At the optB88-vdW level, orthorhombic PdWNbZr [Immm] (uniaxially strained by +1% along [010]) shows a density of states N(E) averaged over approximately E_F ± 0.2 eV of 0.804 states/eV per atom.
According to r2SCAN+SOC, cubic CdPt3 [Pm-3m] (-1.6% (001) biaxial strain) has a density of states N(E) averaged over approximately E_F ± 0.2 eV of 0.866 states/eV per atom, an average v_F of 3.946 10⁵ m/s, an energy relative to the unstrained structure of 5.422 meV/atom and a mean in-plane stress (negative in compression) of -3.568 GPa.
According to HSE06, tetragonal Ga3Co2Ni [P4/mmm] has a density of states N(E) averaged over approximately E_F ± 0.2 eV of 0.174 states/eV per atom.
According to HISS+SOC, orthorhombic Al6NbTi [Cmmm] has a density of states N(E) averaged over approximately E_F ± 0.2 eV of 0.221 states/eV per atom.
According to MS-B86bl, cubic ReO3 [Pm-3m] has a density of states N(E) averaged over approximately E_F ± 0.2 eV of 0.224 states/eV per atom and an average v_F of 8.617 10⁵ m/s.
At the r2SCAN-L level, tetragonal Al5NiHf [P4/mmm] shows a density of states N(E) averaged over approximately E_F ± 0.2 eV of 0.332 states/eV per atom.
At the HISS level, 1T-PdSe2 (shear strain of +0.75% between the [0001] and [1-100] directions) shows a density of states N(E) averaged over approximately E_F ± 0.2 eV of 0.257 states/eV per atom, an average v_F of 4.505 10⁵ m/s, an energy relative to the unstrained structure of 0.088 meV/atom and a shearing stress of 0.089 GPa.
According to HSE06, rhombohedral NiLi [R-3m] (remark: doubtful) has a density of states N(E) averaged over approximately E_F ± 0.2 eV of 0.297 states/eV per atom.
At the OFR2 level, W shows a density of states N(E) averaged over approximately E_F ± 0.2 eV of 0.439 states/eV per atom, an average v_F of 8.181 10⁵ m/s, an intraband plasma frequency ω_p (isotropic average) of 7.609 eV and a (ρλ)_avg over directions of 8.379 10⁻¹⁶ Ω m². In the lab, W (Im-3m) shows a plasma energy of 6.41 eV (Drude fit by eye to infrared optical constants). In the lab, W (Im-3m) shows a product of resistivity and mean free path of 10.1 10⁻¹⁶ Ω m² (film, by Fuchs' model, Fuchs-Sondheimer fit of resistivity against thickness).
At the OFR2 level, tetragonal Ga2In2Ba [I4/mmm] shows a density of states N(E) averaged over approximately E_F ± 0.2 eV of 0.222 states/eV per atom.
At the r2SCAN level, rhombohedral PtCu [R-3m] shows a density of states N(E) averaged over approximately E_F ± 0.2 eV of 0.477 states/eV per atom and an average v_F of 6.956 10⁵ m/s.
At the PBEsol level, tetragonal FeLaGe3 [I4mm] (-2.25% (001) biaxial strain) shows a density of states N(E) averaged over approximately E_F ± 0.2 eV of 0.466 states/eV per atom, an energy relative to the unstrained structure of 12.25 meV/atom and a mean in-plane stress (negative in compression) of -4.989 GPa.
At the PBEsol level, orthorhombic Nb2VCN2 [Amm2] (keeping the TaNb2CN2 lattice) shows a density of states N(E) averaged over approximately E_F ± 0.2 eV of 0.560 states/eV per atom, an intraband plasma frequency ω_p (isotropic average) of 3.269 eV and a (ρλ)_avg over directions of 13.77 10⁻¹⁶ Ω m².
According to MGGAC, orthorhombic MoVSi2 [Pmm2] has a density of states N(E) averaged over approximately E_F ± 0.2 eV of 0.572 states/eV per atom and an average v_F of 4.040 10⁵ m/s.
At the vdW-DF2 level, tetragonal ordered Zn0.5Cd0.5O [P4/mmm] (uniaxially strained by +1.2% along [001]) shows a density of states N(E) averaged over approximately E_F ± 0.2 eV of 0.147 states/eV per atom, an energy relative to the unstrained structure of 0.316 meV/atom and a uniaxial stress (tension positive) of 1.044 GPa.
At the vdW-DF-cx level, NiCu5Sn2 [Amm2] shows a density of states N(E) averaged over approximately E_F ± 0.2 eV of 0.369 states/eV per atom.
At the LDA level, tetragonal PbSnZn2Sb4 [I-4] (external pressure of 6 GPa) shows a density of states N(E) averaged over approximately E_F ± 0.2 eV of 0.062 states/eV per atom.
At the rVV10 level, WPt2Se4Te2 [C2/m] shows a density of states N(E) averaged over approximately E_F ± 0.2 eV of 0.825 states/eV per atom, a Voigt–Reuss–Hill shear modulus of 20.17 GPa, a VRH Young's modulus of 53.11 GPa and a Poisson's ratio (Voigt–Reuss–Hill average) of 0.317.
According to OFR2, orthorhombic MoHfN2 [Pmmn] has a density of states N(E) averaged over approximately E_F ± 0.2 eV of 0.524 states/eV per atom.
At the AM05 level, Zr2RuGe [P21/m] (on the lattice of Zr2CoGe) shows a density of states N(E) averaged over approximately E_F ± 0.2 eV of 0.679 states/eV per atom.
According to r2SCAN+rVV10, orthorhombic NiCoRuW [Pmmm] (+2% (001) biaxial strain) has a density of states N(E) averaged over approximately E_F ± 0.2 eV of 0.655 states/eV per atom, an average v_F of 3.552 10⁵ m/s, a spin polarization near the Fermi level of 24.30 %, a maximum spin magnetic moment on a single atom of 1.298 μ_B, an energy relative to the unstrained structure of 13.16 meV/atom and a mean in-plane stress (negative in compression) of 7.911 GPa.
According to r2SCAN, trigonal Al2CuNi [P3m1] has a density of states N(E) averaged over approximately E_F ± 0.2 eV of 0.395 states/eV per atom, an average v_F of 5.791 10⁵ m/s, an intraband plasma frequency ω_p (isotropic average) of 6.148 eV, an intraband plasma energy for polarisation parallel to the basal plane of 5.781 eV, a c-axis Drude plasma frequency of 6.824 eV and a (ρλ)_avg over directions of 10.02 10⁻¹⁶ Ω m².
At the PBEsol level, orthorhombic PdNb5 [Cmmm] (+2% (010) biaxial strain) shows a density of states N(E) averaged over approximately E_F ± 0.2 eV of 0.864 states/eV per atom, an energy relative to the unstrained structure of 11.02 meV/atom and a mean in-plane stress (negative in compression) of 5.183 GPa.
At the PBEsol level, InAl2P2Bi [P3m1] (on the lattice of InAl2P2Sb) shows a density of states N(E) averaged over approximately E_F ± 0.2 eV of 0.235 states/eV per atom.